According to PBEsol, TaNb4 in I4/m has an elastic constant C33 of 270.3 GPa, an elastic constant C44 of 27.54 GPa, a Poisson's ratio (Hill average) of 0.402, a longitudinal speed of sound in a polycrystal of 4.782 km/s, a transverse speed of sound in a polycrystal of 1.933 km/s and an elastic Debye temperature of 250.8 K. Experimentally, Nb0.8Ta0.2 (alloy, Im-3m) has a Debye temperature of 257 K (calorimetric, low-temperature specific heat).

According to PBEsol, hexagonal Ti6Ge2Si in P-62m, no. 189 has an elastic constant C33 of 192.8 GPa, an elastic constant C44 of 96.84 GPa, a Poisson's ratio (Hill average) of 0.260, a longitudinal speed of sound in a polycrystal of 6.855 km/s, a transverse speed of sound in a polycrystal of 3.905 km/s and an elastic Debye temperature of 516.1 K.

At the r2SCAN level, tetragonal Hf4Mo in I4/m, no. 87 shows an elastic constant C33 of 224.0 GPa, an elastic constant C44 of 55.00 GPa, a Poisson's ratio (Hill average) of 0.353, a longitudinal speed of sound in a polycrystal of 3.539 km/s, a transverse speed of sound in a polycrystal of 1.686 km/s and an elastic Debye temperature of 205.2 K.

According to HSE06, tetragonal YTi2InC in P4/mmm, no. 123 has an elastic constant C33 of 269.7 GPa, an elastic constant C44 of 70.50 GPa, a Poisson's ratio (Hill average) of 0.210, a longitudinal speed of sound in a polycrystal of 6.516 km/s, a transverse speed of sound in a polycrystal of 3.947 km/s and an elastic Debye temperature of 498.9 K.

According to PBEsol, Rh3PdGa2 in P-3m1 has an elastic constant C33 of 376.8 GPa, an elastic constant C44 of 66.36 GPa, a Poisson's ratio (Hill average) of 0.373, a longitudinal speed of sound in a polycrystal of 5.187 km/s, a transverse speed of sound in a polycrystal of 2.332 km/s and an elastic Debye temperature of 327.0 K.

At the rVV10 level, trigonal Hf3ZrS5Te3 in P3m1, no. 156 shows an elastic constant C33 of 41.39 GPa, an elastic constant C44 of 9.90 GPa and a Poisson's ratio (Hill average) of 0.246.

At the PBEsol level, tetragonal Ti3W5 in I-4m2, no. 119 shows an elastic constant C33 of 342.7 GPa, an elastic constant C44 of 62.68 GPa, a Poisson's ratio (Hill average) of 0.362, a longitudinal speed of sound in a polycrystal of 4.831 km/s, a transverse speed of sound in a polycrystal of 2.247 km/s and an elastic Debye temperature of 301.6 K.

According to PBEsol, tetragonal MgHgSi2P4 in I-4, no. 82 has an elastic constant C33 of 102.3 GPa, an elastic constant C44 of 50.22 GPa, a Poisson's ratio (Hill average) of 0.301, a longitudinal speed of sound in a polycrystal of 5.683 km/s, a transverse speed of sound in a polycrystal of 3.034 km/s and an elastic Debye temperature of 366.9 K.

According to vdW-DF2, rhombohedral Sr2AuO2I in R-3m, no. 166 has an elastic constant C33 of 75.87 GPa, an elastic constant C44 of 12.03 GPa, a Poisson's ratio (Hill average) of 0.333, a longitudinal speed of sound in a polycrystal of 3.469 km/s, a transverse speed of sound in a polycrystal of 1.738 km/s and an elastic Debye temperature of 194.1 K.

According to B3LYP, Mg3BeSTe3 in R3m has an elastic constant C33 of 79.89 GPa, an elastic constant C44 of 18.74 GPa, a Poisson's ratio (Hill average) of 0.291, a longitudinal speed of sound in a polycrystal of 4.444 km/s, a transverse speed of sound in a polycrystal of 2.412 km/s and an elastic Debye temperature of 262.2 K.

According to r2SCAN, trigonal Lu3As2Bi in P-3m1, no. 164 has an elastic constant C33 of 132.1 GPa, an elastic constant C44 of 66.40 GPa, a Poisson's ratio (Hill average) of 0.229, a longitudinal speed of sound in a polycrystal of 3.836 km/s, a transverse speed of sound in a polycrystal of 2.276 km/s and an elastic Debye temperature of 256.8 K.

According to WC, hexagonal KLiS in P-6m2, no. 187 has an elastic constant C33 of 49.01 GPa, an elastic constant C44 of 14.47 GPa, a Poisson's ratio (Hill average) of 0.228, a longitudinal speed of sound in a polycrystal of 5.316 km/s, a transverse speed of sound in a polycrystal of 3.157 km/s and an elastic Debye temperature of 367.4 K.

At the PBEsol level, tetragonal W2Al in I4/mcm, no. 140 shows an elastic constant C33 of 410.3 GPa, an elastic constant C44 of 122.7 GPa, a Poisson's ratio (Hill average) of 0.302, a longitudinal speed of sound in a polycrystal of 5.215 km/s, a transverse speed of sound in a polycrystal of 2.780 km/s and an elastic Debye temperature of 373.9 K.

At the PBEsol level, trigonal Ti3VAl2N2 in P3m1, no. 156 shows an elastic constant C33 of 321.5 GPa, an elastic constant C44 of 139.8 GPa, a Poisson's ratio (Hill average) of 0.199, a longitudinal speed of sound in a polycrystal of 8.642 km/s, a transverse speed of sound in a polycrystal of 5.300 km/s and an elastic Debye temperature of 750.8 K.

According to PBEsol, rhombohedral Na2TlInF6 in R3, no. 146 has an elastic constant C33 of 43.14 GPa, an elastic constant C44 of 12.89 GPa, a Poisson's ratio (Hill average) of 0.332, a longitudinal speed of sound in a polycrystal of 3.180 km/s, a transverse speed of sound in a polycrystal of 1.596 km/s and an elastic Debye temperature of 210.8 K.

At the HSE06 level, HfMo2SiC4 in P3m1 shows an elastic constant C33 of 322.0 GPa, an elastic constant C44 of 68.27 GPa, a Poisson's ratio (Hill average) of 0.338, a longitudinal speed of sound in a polycrystal of 6.547 km/s, a transverse speed of sound in a polycrystal of 3.237 km/s and an elastic Debye temperature of 464.4 K.

According to HSE06, hexagonal Sr2Cu2SiGe in P-6m2, no. 187 has an elastic constant C33 of 95.57 GPa, an elastic constant C44 of 31.42 GPa, a Poisson's ratio (Hill average) of 0.382, a longitudinal speed of sound in a polycrystal of 3.957 km/s, a transverse speed of sound in a polycrystal of 1.730 km/s and an elastic Debye temperature of 203.3 K.

At the PBEsol level, rhombohedral RbRhS2 in R-3m, no. 166 shows an elastic constant C33 of 93.43 GPa, an elastic constant C44 of 38.02 GPa, a Poisson's ratio (Hill average) of 0.270, a longitudinal speed of sound in a polycrystal of 4.927 km/s, a transverse speed of sound in a polycrystal of 2.764 km/s and an elastic Debye temperature of 335.3 K.

At the PBEsol level, chalcopyrite copper gallium diselenide (at 0.5 gigapascals) shows an elastic constant C33 of 97.84 GPa, an elastic constant C44 of 42.05 GPa, a Poisson's ratio (Hill average) of 0.316, a longitudinal speed of sound in a polycrystal of 4.488 km/s, a transverse speed of sound in a polycrystal of 2.330 km/s and an elastic Debye temperature of 279.7 K. Measurements on CuGaSe2 (I-42d) at ambient pressure find a Debye temperature of 262 K (extrapolated to 0 K).

According to PBEsol, tetragonal ordered Cs2S0.5Se0.5 in P4/mmm, no. 123 has an elastic constant C33 of 26.00 GPa, an elastic constant C44 of 4.85 GPa, a Poisson's ratio (Hill average) of 0.322, a longitudinal speed of sound in a polycrystal of 2.407 km/s, a transverse speed of sound in a polycrystal of 1.232 km/s and an elastic Debye temperature of 115.3 K.

At the PBEsol level, RbMgSbI6 in P312 shows an elastic constant C33 of 8.18 GPa, an elastic constant C44 of 4.48 GPa, a Poisson's ratio (Hill average) of 0.323, a longitudinal speed of sound in a polycrystal of 1.935 km/s, a transverse speed of sound in a polycrystal of 0.989 km/s and an elastic Debye temperature of 92.88 K.

According to PBEsol, trigonal ordered Hf0.75Ti0.25P in P3m1, no. 156 has an elastic constant C33 of 269.1 GPa, an elastic constant C44 of 144.9 GPa, a Poisson's ratio (Hill average) of 0.252, a longitudinal speed of sound in a polycrystal of 5.610 km/s, a transverse speed of sound in a polycrystal of 3.230 km/s and an elastic Debye temperature of 416.2 K.

At the PBEsol level, CdY4Zn2Al in R-3m shows an elastic constant C33 of 138.9 GPa, an elastic constant C44 of 31.49 GPa, a Poisson's ratio (Hill average) of 0.270, a longitudinal speed of sound in a polycrystal of 4.488 km/s, a transverse speed of sound in a polycrystal of 2.521 km/s and an elastic Debye temperature of 293.7 K.

At the PBEsol level, trigonal CsGeO6I in P312, no. 149 shows an elastic constant C33 of 63.25 GPa, an elastic constant C44 of 13.09 GPa, a Poisson's ratio (Hill average) of 0.299, a longitudinal speed of sound in a polycrystal of 4.455 km/s, a transverse speed of sound in a polycrystal of 2.386 km/s and an elastic Debye temperature of 310.1 K.